DFT results

| crystal | symmetry | system | theory | remark | result | experimental value |
|---|---|---|---|---|---|---|
| cubic CrAl | #227 | -1.5% (110) biaxial strain | HSE06 | - | magnetic moment 0.00 μB/atom | - |
| monoclinic NbMnSe5 | #11 | - | HSE06 | not the ground state | magnetic moment 0.56 μB/atom | - |
| AgZnInTe3 | Cm | - | LMBJ | - | direction-averaged hole mass mh (harmonic mean) 0.669 mₑ | - |
| tetragonal BaCdBiH | #129 | same cell size and shape as BaCdBiF | PBEsol | - | compression modulus 30 GPa | - |
| monoclinic Cu2ZnSnS2Se2 | #5 | - | PET-OMAD-S (machine-learned potential) | - | cell volume per atom 20.9 Å³ per atom | - |
| ZnGaAlSe2TeS | P1 | - | r²SCAN | doubtful | direction-averaged hole mass mh (harmonic mean) 0.565 mₑ | - |
| tetragonal urea (CH4N2O) | - | at 3 GPa | HSE06+D3 | - | calculated Eg^dir 6.890 eV; direction-averaged hole mass mh (harmonic mean) 4.415 mₑ | CH4N2O (P-421m) at ambient pressure: optical gap = 6.18 eV (optical data) |
| rhombohedral Sc2BiSe | #160 | - | PET-MAD-S 1.6 (machine-learned potential) | - | lowest q = 0 optical phonon frequency ν_opt (minus sign if imaginary) 99.88 cm^-1 | - |